GGA-PBE predicts that AgO2Sc (P3m1) has a computed lowest direct band-gap energy E_dir of 0.793 eV.

SevenNet-l3i5 (machine-learned potential) predicts that Hf2KO6Sc (P4/mmm) has a frequency of the lowest Γ-point optical mode (negative values denote imaginary frequencies) of -286.6 cm-1.

PBE+U predicts that Ag2Cr6Na3O12 (P-1) has a max. atomic spin moment ms of 2.960 Bohr magnetons.

GGA-PBE predicts that P3Sn4 (R-3m) ([11-20] axis strained uniaxially by +0.75%) has a mean ε_trans of -0.224 %.

GGA-PBEsol gives CNTiZr (P4/mmm) ([100] axis strained uniaxially by -1.5%) (remark: without LO-TO splitting) an ω_max(Γ) of 632 cm-1.

rSCAN predicts that Hf2O8ScTa (I-4) ((001) in-plane biaxial strain of +1%) has a computed lowest direct band-gap energy E_dir of 4.336 eV.

vdW-DF-cx gives ZrMoN2 (P-6m2) (+1% biaxial strain in the (0001) plane) (remark: without LO-TO splitting) an ω_max(Γ) of 588 cm-1.

GGA-PBEsol predicts that Al8Fe4Y (I4/mmm) has a magnetization M of 0.39 Bohr magnetons per atom.

SevenNet-l3i5+D3(BJ) (machine-learned potential) gives chalcopyrite CuInSe2 (I-42d) a cell volume per atom of 24.4 Å³/atom. Experimentally, CuInSe2 (I-42d) has a volume of 24.24 Å³/atom (diffraction).

WC gives Heusler Co2FeGe a magnetization M of 1.34 Bohr magnetons per atom. As measured, it has a saturation moment per atom of 1.525 μB (polycrystal, magnetometry).

GGA-PBE predicts that Ge2HfSi2Ti3 (Pm) ([100] axis strained uniaxially by -1.2%) has a cell volume per atom of 16.1 Å³/atom.

PET-MAD-S 1.6 (machine-learned potential) predicts that AlHf4N3 (P6_3/mmc) ((0001) in-plane biaxial strain of +1.5%) has a strain energy per atom of 5.960 meV/atom and an avg. in-plane stress (+ = tension) of 4.682 GPa.

GGA-PBEsol gives Cd2SeTe2Zn (P3m1) ((10-10) in-plane biaxial strain of +0.8%) a strain energy per atom of 0.717 meV/atom and an avg. in-plane stress (+ = tension) of 0.565 GPa.

LDA predicts that Bi2MgO6Ti (R3) (ε_biax = +1.6% in the (0001) plane, all other strains zero) has a strain energy per atom of 6.226 meV/atom and an avg. in-plane stress (+ = tension) of 5.487 GPa.

GW (G₀W₀@PBE) predicts that CaF2 (Fm-3m) ([001] axis strained uniaxially by -1%) has a computed band gap of 10.39 eV. Experiment gives unstrained CaF2 (Fm-3m) a band gap of 12.0 eV (298 K).

rev-vdW-DF2 gives Nb2PdSi4Zr (Pm) a DOS near EF (about ±0.2 eV) of 0.548 states/eV per atom.

LDA gives zinc-blende AlP (F-43m) (-3% uniaxial strain along [110]) a frequency of the lowest Γ-point optical mode (negative values denote imaginary frequencies) of 447.3 cm-1.

revTPSS predicts that TiW (Cmmm) has a DOS near EF (about ±0.2 eV) of 1.285 states/eV per atom and an average vF of 4.324 10⁵ m/s.

SevenNet-0 (machine-learned potential) gives AgCuNa2O4 (Amm2) a bulk modulus K of 40 GPa.

revPBE gives LiMg (Pm-3m) (at the lattice parameters of MgAg) a DOS near EF (about ±0.2 eV) of 0.406 states/eV per atom and an average vF of 9.271 10⁵ m/s.

GGA-PBEsol gives beta-Ag2Te (P2_1/c) ((010) in-plane biaxial strain of -4.5%) a maximum distance from Ag to its first-shell neighbors of 3.172 Å and an εzz (z normal to the (010) plane) of 5.957 %.

GGA-PBEsol predicts that delta′-NNb ((0001) in-plane biaxial strain of +1.6%) has an εzz (z normal to the (0001) plane) of -0.866 %.

EAM (force field) gives CoMg2 (P-3m1) (remark: without LO-TO splitting) an ω_max(Γ) of 265 cm-1.

r²SCAN predicts that CSi5 (P3m1) has an elastic constant C33 of 284.3 GPa, an elastic constant C44 of 70.81 GPa, a Poisson's ratio from the Hill-averaged bulk and shear moduli of 0.226, a Vickers hardness (empirical model) of 11.01 GPa, a polycrystalline P-wave velocity of 9.040 km/s and a transverse elastic wave velocity in the polycrystal of 5.380 km/s.

GGA-PBEsol gives Bi7Pt4Sb (R3) ((0001) in-plane biaxial strain of +0.8%) a DOS near EF (about ±0.4 eV) of 0.349 states/eV per atom, a strain energy per atom of 1.094 meV/atom and an avg. in-plane stress (+ = tension) of 0.835 GPa.

GGA-PBEsol predicts that Hf2N3V (Immm) (ferromagnetic configuration) has a unit-cell edge length a of 3.113 Å, a unit-cell parameter b of 4.416 Å, a unit-cell edge length c of 9.271 Å, a mass density of 11.72 g/cm³ and an average nearest-neighbour interatomic distance of 2.172 Å.

PBE+D3(BJ) predicts that HfSe8Sn3 (P-4m2) (under 4 GPa) has a unit-cell edge length a of 4.442 Å, a unit-cell edge length c of 14.69 Å, a mass density of 6.682 g/cm³, an average nearest-neighbour interatomic distance of 2.609 Å, a shortest Se–neighbor distance in the first coordination shell of 2.554 Å and a maximum distance from Se to its first-shell neighbors of 2.644 Å.

r²SCAN predicts that HfNb2VO8 (Cmmm) (+1.6% uniaxial strain along [001], other dimensions held) (remark: doubtful: the average over energy may be far from the value at the Fermi level itself, and can even change the other way) has a DOS near EF (about ±0.4 eV) of 0.202 states/eV per atom.

GGA-PBE predicts that Y2PTe2S (P-3m1) (at 2 GPa) has a DOS near EF (about ±0.2 eV) of 0.889 states/eV per atom.

SevenNet-0 (machine-learned potential) gives O4TiW (Cmmm) (remark: doubtful: it relaxed to a cell whose proportions differ from the given one's by over 8%) a frequency of the lowest Γ-point optical mode (negative values denote imaginary frequencies) of -149.5 cm-1.

GGA-PBEsol predicts that Al3As2InSb2 (Amm2) has an E_form of -0.20 eV per atom.

rVV10 predicts that CPtSiSn (P3m1) has a cell volume per atom of 16.7 Å³/atom.